- weissbergite (TlSbS2) in P-1: r2SCAN magnetic moment 0.00 μB per atom
- MnSb in F-43m: r2SCAN volume per atom 29.8 A^3/atom [expt.: MnSb (P63/mmc): volume = 21.57 Å³/atom (diffraction)]
- Rb3BiF6 in P-31c: r2SCAN density ρ 3.94 g/cm^3, energy above the convex hull of competing phases 35 meV atom⁻¹, atomisation energy per atom 3.78 eV per atom
- tetragonal Cs2Cr7O16 (cesium chromium oxide) in P-42m: r2SCAN volume per atom 19.7 A^3/atom
- pyrophanite (MnTiO3): r2SCAN+U magnetic moment 0.00 μB per atom
- rhombohedral TlPbF3 (thallium lead fluoride) in R3c: r2SCAN+rVV10 density ρ 8.14 g/cm^3, energy above the convex hull of competing phases 39 meV atom⁻¹, atomisation energy per atom 3.89 eV per atom
- rhombohedral Ta5GeC4 in R-3m, NSP calculation: r2SCAN volume per atom 12.5 A^3/atom
- tetragonal LiAl(SO4)2 in P-4: r2SCAN magnetic moment 0.00 μB per atom